Computed values

InTe [P63/mmc], sheet, 2 layers / LDA / m_e* 0.12 mₑ
Al12Nb [Im-3], Ga_Al, 1 in 24 / RPBE (remark: doubtful: it includes the strain energy of another functional's geometry) / ΔE_sub 0.05 eV
TaSi2 (tantalum disilicide) [I4/mmm], (001) surface plane, 12.3 Å film / PBEsol / density of states at the Fermi level 0.343 states/eV per atom
NiCoGe2Si2 [R3m] / RPBE / density of states N(E) averaged over approximately E_F ± 0.4 eV 0.300 states/eV per atom
w-BN [P63mc] / r2SCAN / theoretical bandgap energy 5.75 eV; vs experiment: BN (phase not stated): band gap 6.4 eV (300 K, indirect)
SnCuO2 [P4mm], sheet, 3 layers / PBE+D3(BJ) / mean nearest-neighbour (NN) spacing 2.030 Å / thickness between the outermost atoms 9.930 Å / average interlayer spacing 4.202 Å
fluorite-type LuH2 [Fm-3m], neutral H interstitial, 24-atom cell / PBEsol / density of states N(E) averaged over approximately E_F ± 0.4 eV 0.174 states/eV per atom
Ga3AsSb2 [P3m1], neutral Ga vacancy (next to 4 Sb), 24-atom cell, from the pure elements / PBEsol / E_form 1.95 eV
WTi(010) slab [Cmmm], 6.8 Å film / PET-OMAD-S (machine-learned potential) / surface energy per unit area 2.48 J m⁻²
NiCoSi2(001) slab [P21], 4.4 Å film / PBEsol / mean nearest-neighbour (NN) spacing 2.266 Å / extent of the slab's atomic coordinates along the surface normal 2.812 Å / shortest interatomic distance 2.246 Å
Ti2Ge2SeS [P4mm], neutral Ge_Ti (next to 4 Ge, 1 S and 4 Se), 24-atom cell / PBE / theoretical E_gap (HOMO-LUMO) 0.000 eV
LiZnP [F-43m], (110) surface, 14.2 Å film / PBE+D3(BJ) (remark: doubtful: it includes the strain energy of another functional's geometry) / surface energy per unit area 0.94 J m⁻²
LuYMg8Rb2Sb8 [C2/m] / PBE (remark: doubtful: the gap is so narrow that the bands may be inverted) / m_e* 0.27 mₑ
LiNbO3-type lithium tantalate / PBE / cell volume per atom 10.9 Å^3/atom; vs experiment: volume 10.56 Å³/atom (diffraction)
CdSnP2 (cadmium tin phosphide) [R3m], (11-20) surface plane, 6.3 Å film / PBE / work function φ 5.10 eV
TiNbCo4 [F-43m], Ru substituting for Co, 1 in 16 / PBE / density of states N(E) averaged over approximately E_F ± 0.4 eV 1.511 states/eV per atom / spin polarization around the Fermi energy -11.50 % / maximum local spin moment 0.526 μ_B
Ga3AlTa2Sc2Si4 [C2] / PBE / mean bond length at the Ga site for 10-fold coordination 2.830 Å / mean bond length at the Al site for 10-fold coordination 2.820 Å
AlAuO2(11-20) slab [R-3m], 7.2 Å film / PBEsol / surface energy per unit area 1.43 J m⁻²
marcasite FeS2 [Pnnm] / PBE / length of lattice vector a 4.437 Å / b-axis length 5.410 Å / unit-cell edge length c 3.390 Å; vs experiment: a = 4.447, b = 5.429, c = 3.385 Å (marcasite, single crystal, 160 K, Pnnm setting, single-crystal X-ray diffraction, on the paper's own axes)
ordered In0.4Al0.6As [Cm], neutral V_As (site 1 of 5), 30-atom cell / r2SCAN (remark: doubtful) / net magnetic moment of the simulation cell (spin only) 0.334 μ_B / maximum local spin moment 0.034 μ_B
TiRuAgAl [F-43m], (110) surface, 4.4 Å film / PET-OMAD-S (machine-learned potential) / surface energy per unit area 1.55 J m⁻²
IrO2 [P42/mnm], (001) surface, 8.0 Å film / PBEsol / theoretical bandgap energy 0.00 eV; vs experiment: bulk IrO2 (rutile, P42/mnm): band gap 0 eV (metallic, no gap)
Ga3N2P [P3m1], neutral Ga_N (site 3 of 4), 36-atom cell, from the pure elements / PBE (remark: doubtful: it includes the strain energy of another functional's geometry) / E_form 4.31 eV
PbSiGe2(010) slab [Cm], 6.3 Å film / r2SCAN (remark: doubtful: it includes the strain energy of another functional's geometry) / surface energy per unit area 0.69 J m⁻²